DFT results

HfZrO4 (space group P21/m), neutral Hf-on-Zr antisite, 24-atom cell, from the pure elements / SevenNet-l3i5 (machine-learned potential) / formation energy E_f -0.58 eV
tellurium (space group P3_121), (0001) surface plane, 4.0 Å thick layer / HSE06 hybrid DFT / calculated band-gap energy 0.00 eV [lab value: bulk Te (trigonal, P3121): band gap = 0.32 eV (quoted from earlier literature)]
FeTeS (space group Pmn21), (100) surface, 5.4 Å film / GGA-PBE (remark: doubtful) / calculated band-gap energy 0.00 eV
Sc6FeSb2 (space group P-62m) / SCAN / heat of formation -0.59 eV/atom
strontium titanium trioxide (space group P4/mmm), N atom occupying an O lattice site (site 2 of 2), 5.56% N-doped, under +1% (001) epitaxial strain / GGA-PBEsol / unit-cell parameter a 3.935 Å / unit-cell edge length c 3.891 Å / mean dopant–neighbour distance over the 2 closest atoms 1.945 Å / per-atom volume change ΔV/V0 0.589 %
BaCdPF (space group P4/nmm), (100) surface plane, 4.3 Å thick layer / GGA-PBEsol / surface energy per unit area 0.67 J/m²
Mn3Ir (space group P6_3/mmc), (0001) surface plane, 7.9 Å thick layer / DFT-LDA (remark: doubtful) / average DOS within approximately ±0.2 eV of the Fermi level 1.133 states/eV per atom
CoNiGeSi (space group P2_1) / GGA-PBE / atomic volume 12.0 Å3/atom
Sr2HfSnO6 (space group I4/m) / r2SCAN meta-GGA / average electron effective mass 0.39 m₀
Ga4TeSe3 (space group P3m1), S atom occupying a Se lattice site (site 2 of 3), 1 out of 12 / PBE+D3(BJ) (remark: doubtful) / calculated largest spacing between adjacent energy levels near the Fermi level 0.583 eV
K2Se (space group I4/mmm), neutral Se-on-K antisite, under +1.5% of biaxial strain in the (001) plane, 24-atom cell, K-rich / GGA-PBEsol / formation energy E_f 5.66 eV
Zn2Te3O8 (space group C2/c), (001) surface plane, 5.8 Å thick layer / GGA-PBEsol / electron affinity (EA) 2.54 eV